Calculated properties

Crystal, Space group, Case, Method, Result, expt.
orthorhombic K₂AgNbS₄, "Fddd, #70", -, SevenNet-l3i5 (machine-learned potential), volume per atom 29.2 A^3/atom, volume 27.62 Å³/atom (diffraction)
monoclinic W₃Ge₂Si₄, "C2/m, #12", -, DFT (LDA), volume per atom 13.6 A^3/atom, -
pyrite-type gold diantimonide, -, "(001) slab, 10.2 Å film", DFT-PBE, γ_surf 0.30 J m⁻², -
TiAl3C3, P63/mmc, "P substituting for C (3-fold site), 1 in 18", DFT-PBE, energy of substitution -0.09 eV, -